Calculations on Ni2Au3Al3(110) surface in P4mm (6.9 Å thick layer) with r²SCAN yield a density of electronic states g(E) within roughly 0.2 eV on either side of the Fermi level of 0.447 states/eV per atom.
Calculations on PdSn in Pnma with rev-vdW-DF2 yield a density of electronic states g(E) within roughly 0.2 eV on either side of the Fermi level of 0.257 states/eV per atom.
Experiment gives CuSbS2 (Pnma) a formation enthalpy of -127 kJ/mol (at 298 K, by electromotive force measurements). Calculations on chalcostibite CuSbS2 in Pnma with PET-OMat-S (machine-learned potential) yield an enthalpy of formation of -0.25 eV/atom.
Calculations on SnGeSi2O8 in Imm2 with TPSS (remark: doubtful: it includes the strain energy of another functional's geometry) yield a mixing energy relative to SnSiO4 and GeSiO4 in the I41md structure of 25.50 meV/atom.
Calculations on PtSeTe in P3m1 with GGA-PBE yield a density of electronic states g(E) within roughly 0.2 eV on either side of the Fermi level of 0.320 states/eV per atom.
Calculations on Mo4S4Se3Te in Pm with rev-vdW-DF2 yield a G_VRH of 36.74 GPa, a VRH-averaged elastic modulus E of 89.11 GPa and a Poisson's ratio (Hill) of 0.213.
With GGA-PBEsol, we obtain for rhombohedral cadmium metastannate(0001) surface (20.0 Å thick layer) an EA of 5.11 eV.
Calculations on the (100) surface of MgBi2O6 in P42/mnm (7.3 Å film) with LAK yield an EA of 7.08 eV.
Calculations on Cd2AsCl(11-20) surface in P3m1 (6.6 Å thick layer) with revPBE+D3(BJ) (remark: doubtful: it includes the strain energy of another functional's geometry) yield a specific surface energy of 0.43 J/m2.
With SevenNet-0 (machine-learned potential), we obtain for BeFeNi2 in P4/mmm (remark: without LO-TO splitting) a maximum zone-center phonon frequency (no LO-TO splitting) of 514 cm⁻¹.
Calculations on MgCd5O6 in P3m1 with r²SCAN yield an electron effective mass of 0.11 m_e.
As measured, CaSi2 (6-layer polytype, R-3m) has a formation enthalpy of -113.4 kJ/mol (powder, 298 K, Knudsen effusion mass spectrometry and microbalance). With PET-MAD-S 1.6 (machine-learned potential), we obtain for EuGe2-type calcium disilicide in P-3m1 an enthalpy of formation of -0.41 eV/atom.
With r2SCAN+D3(BJ), we obtain for AlGaN2 in R-3m a single-crystal elastic constant C44 of 164.1 GPa, a Poisson's ratio (Hill) of 0.204, an aggregate compressional wave velocity VP of 9.441 km s⁻¹, a transverse acoustic velocity vT in polycrystalline form of 5.754 km s⁻¹ and a θD from the mean sound velocity of 919.5 K.
Experimentally, bulk PbSe (Fm-3m) has a band gap of 0.27 eV (powder, diffuse reflectance). With HSE06@PBE, we obtain for rock-salt lead monoselenide(001) surface (15.3 Å thick layer) a computed electronic band gap of 0.96 eV.
Calculations on TiMoN2(11-20) surface in P-6m2 (4.3 Å thick layer) with GGA-PBE yield a mean nearest-neighbor separation of 1.978 Å, a geometric slab thickness excluding atomic radii of 2.811 Å and a minimum atomic pair distance r_min of 1.934 Å.
With GGA-PBE, we obtain for the (100) surface of InGa2PAs2 in I-4m2 (4.0 Å film) an ionisation energy of 5.01 eV.